First-principles data

TiNF (Pmmn, orthorhombic); rev-vdW-DF2; volume 12 Å³/atom
Ac3ThBi4 (C2/m); r2SCAN; volume 39 Å³/atom
Be$_6$Ge$_2$SiO$_{12}$ (P$\bar{1}$, triclinic); r2SCAN; volume 9 Å³/atom
Ca$_2$La$_3$GeAs$_2$N (Cmcm, orthorhombic); r2SCAN; volume 25 Å³/atom
Os3Al2Ge3 (P-4n2); r2SCAN; volume 15 Å³/atom
ordered AgCdGa$_{0.75}$Al$_{0.25}$Te$_{1.5}$Se$_{1.5}$ (P1, triclinic); r2SCAN; volume 29 Å³/atom
TbAlB$_4$ (Cmmm, orthorhombic); r2SCAN; volume 10 Å³/atom
Mg2Be4CO4 (I4/mmm); r2SCAN; volume 8 Å³/atom
MgGeAsP (I212121); r2SCAN; volume 23 Å³/atom
K$_3$NaMgP$_{14}$ (P1, triclinic), ISPIN = 1; r2SCAN; volume 28 Å³/atom
NaCuO (C2/m, monoclinic); r2SCAN; volume 17 Å³/atom [experiment: NaCuO (I4/m): volume = 15.31 Å³/atom (diffraction)]
SiO$_2$ (C2/m, monoclinic); r2SCAN; volume 12 Å³/atom [experiment: SiO2 (P3221): volume = 12.54 Å³/atom (diffraction)]
ordered Na$_{0.5}$Li$_{0.5}$Ga (Cmcm, orthorhombic), ISPIN = 1; r2SCAN+rVV10; volume 18 Å³/atom
W$_3$MoReC$_5$ (Pm, monoclinic); r2SCAN; volume 10 Å³/atom
CoBe$_6$ (R$\bar{3}$, rhombohedral); r2SCAN; volume 8 Å³/atom
Nb$_3$VO$_5$ (P2$_1$/m, monoclinic); r2SCAN+U; volume 11 Å³/atom